- TiMo3Se8 in P-6m2: rVV10 lowest optical phonon at the zone centre (negative if imaginary) 15.24 cm⁻¹
- Pt4NiAl5 in No. 156: SevenNet-l3i5 (machine-learned potential) lowest optical phonon at the zone centre (negative if imaginary) 53.51 cm⁻¹
- PbZnTe2 in R-3m: DFT (PBEsol) lowest optical phonon at the zone centre (negative if imaginary) 44.32 cm⁻¹
- Cs2PtBr6 in No. 225, cell parameters taken from Cs2PtCl6: r2SCAN meta-GGA lowest optical phonon at the zone centre (negative if imaginary) 55.20 cm⁻¹, mean electronic relative permittivity 4.219, long-wavelength refractive index (mean over directions) 2.054, birefringence (extraordinary less ordinary index) 0.000; vs experimental value: unstrained Cs2PtBr6 (Fm-3m): refractive index 1.972 (powder, at 589 nm, grain immersion in white light)